[r2SCAN meta-GGA] PtSe2, sheet: electron affinity (EA) = 4.33 eV
[PET-OMat-S+D3(BJ) (machine-learned potential)] WMoSe4 in P-6m2, neutral Se vacancy (next to 3 Mo), 24-atom cell, from the pure elements: energy of formation = 3.31 eV
[r2SCAN meta-GGA] InGaPAs in Cm, monoclinic, (010) slab, 6.2 Å film: surface energy γ = 0.63 J m-2
[PET-OMat-S (machine-learned potential)] Fe4Co3NiAl8 in Pm-3m: volume = 11.7 Å³ per atom
[DFT-LDA] MgZnO2 in P3m1, trigonal, (11-20) slab, 8.2 Å film (remark: doubtful: it includes the strain energy of another functional's geometry): surface energy γ = 1.43 J m-2
[rVV10] WMoO6 in Pmc21, sheet, 1 layer: avg. NN distance r_NN = 1.791 angstrom, distance between the outermost atomic planes = 6.444 angstrom, lattice parameter along the a axis = 3.733 angstrom, b = 3.855 angstrom
[GGA-PBEsol] Pb2SnSe3 in P-3m1, (11-20) surface, 8.5 Å film: electron affinity (EA) = 3.74 eV
[r2SCAN meta-GGA] AuO2, (001) film, about 7 Å thick, with Sb for the outermost Au (remark: doubtful): work function Φ = 6.08 eV
[HSE06@PBE] AlGa2As3 in Cmc21, (010) surface, 6.9 Å film: theoretical min. direct gap = 2.113 eV
[PET-OMat-S (machine-learned potential)] CuAg2TaS2Te2 in Cmm2: volume = 28.2 Å³ per atom
[PBE+D3(BJ)] alpha-SnO in P4/nmm, tetragonal, neutral tin interstitial, 32-atom cell, Sn-rich: energy of formation = 3.81 eV
[r2SCAN meta-GGA] ThPd in Pnma, orthorhombic: volume = 24.4 Å³ per atom [experiment: volume = 24.25 Å³/atom (diffraction)]
[GGA-PBEsol] Ti2SnN3Br in P4/mmm, tetragonal, neutral vacancy on the nitrogen sublattice (6-fold site), 28-atom cell: N(E) within ~0.4 eV of E_F = 0.464 states/eV per atom
[HSE06 hybrid DFT] GaAlAsSb in P3m1, trigonal, titanium dopant on an aluminum site, 1 in 9: M_tot per cell = 1 Bohr magnetons, largest on-site spin moment = 0.045 Bohr magnetons
[r2SCAN+rVV10] rocksalt SnSe in Fm-3m, cubic, (110) slab, 10.5 Å film (remark: doubtful: it includes the strain energy of another functional's geometry): surface energy γ = 0.55 J m-2
[GGA-PBE] CuNiTe2, (10-10) film, about 7 Å thick: N(E) within ~0.2 eV of E_F = 0.853 states/eV per atom